Calculated properties

Rb$_2$Bi$_2$Hf$_3$S$_{10}$ (rubidium bismuth hafnium sulfide) (#84); r2SCAN+rVV10; volume per atom 29.9 Å3/atom
Tl$_2$WO$_6$ (thallium tungsten oxide) (#15); HSE06; volume per atom 13.2 Å3/atom
TeO2 (Ia-3); HSE06; volume per atom 16.4 Å3/atom; vs measured: TeO2 (P41212): volume 14.66 Å³/atom (diffraction)
Re$_3$ON (#164); r2SCAN; volume per atom 11.8 Å3/atom
Sr$_7$Pb$_2$V$_2$N$_6$ (strontium lead vanadium nitride) (#12); r2SCAN+rVV10; volume per atom 21.9 Å3/atom
LaPrNi$_8$Ru$_2$ intermetallic (#25); r2SCAN; volume per atom 14.8 Å3/atom
Sc2Te3 (C2/c); r2SCAN; volume per atom 30.3 Å3/atom; vs measured: Sc2Te3 (Fddd): volume 29.41 Å³/atom (298 K, diffraction)
Mn12Al14Pb3 (P4/mmm); r2SCAN; volume per atom 16.2 Å3/atom
Zr5Ti4N10 (Cmc21); r2SCAN; volume per atom 11.5 Å3/atom
metallic silver (#12); PBEsol; volume per atom 18.4 Å3/atom; vs measured: Ag (Fm-3m): volume 16.87 Å³/atom (diffraction)
TlGd$_4$Al$_3$Ta$_2$O$_{16}$ (#9); r2SCAN+rVV10; volume per atom 11.9 Å3/atom
Ca$_2$CrO$_4$ (calcium chromium oxide) (#55); HSE06; volume per atom 11.7 Å3/atom
Nb2O5 (P4/n); r2SCAN; volume per atom 14.1 Å3/atom; vs measured: Nb2O5 (C2/c): volume 11.91 Å³/atom (diffraction)
ordered TiGe$_{0.125}$Si$_{0.875}$ (#6); r2SCAN; volume per atom 14.9 Å3/atom
Ba$_6$Mg$_2$MnZrMo$_2$O$_{18}$ (#139); r2SCAN+U; volume per atom 13.3 Å3/atom
Sr$_5$Bi$_2$S$_8$ (strontium bismuth sulfide) (#12); HSE06+D3; volume per atom 26.7 Å3/atom
Cu$_{11}$Au$_7$Si$_2$ (copper gold silicide) (#123); r2SCAN; volume per atom 13.7 Å3/atom
Zr$_3$O (zirconium oxide) (#194); r2SCAN; volume per atom 18.1 Å3/atom; vs measured: Zr3O (R-3c): volume 17.83 Å³/atom (diffraction)
AlHf6Ge16AsO48 (P1), no spin; r2SCAN; volume per atom 13.4 Å3/atom
YSiTe$_3$ (#148); r2SCAN; volume per atom 34.9 Å3/atom
Ti$_2$Co$_2$Ga$_{10}$H (titanium cobalt gallium hydride) (#107), no spin; r2SCAN; volume per atom 14.1 Å3/atom
Ba$_4$CrTiS$_8$ (barium chromium titanium sulfide) (#26); r2SCAN; volume per atom 27.3 Å3/atom
Ti3Nb2O10 (P42/mnm); r2SCAN+U; volume per atom 11.2 Å3/atom
ordered GaSe$_{0.25}$S$_{0.75}$ (#194); r2SCAN+rVV10; volume per atom 22.4 Å3/atom
TiTa$_2$Si$_2$B$_4$ (#71); r2SCAN; volume per atom 10.6 Å3/atom
BiV$_3$O$_9$ (bismuth vanadium oxide) (#20); r2SCAN; volume per atom 15.3 Å3/atom
Ti$_2$CuHg intermetallic (#99); r2SCAN; volume per atom 16.5 Å3/atom
Sc3TaC2NBr (P63mc); r2SCAN; volume per atom 13.9 Å3/atom
Os$_4$ZnAl$_6$Si (osmium zinc aluminum silicide) (#99); r2SCAN; volume per atom 13.6 Å3/atom
ScSeBr (#59); r2SCAN+rVV10; volume per atom 26.7 Å3/atom
TiCu$_5$In$_2$ intermetallic (#123); r2SCAN; volume per atom 14.5 Å3/atom
PbPtI$_6$ (lead platinum iodide) (#163); r2SCAN+rVV10; volume per atom 40.0 Å3/atom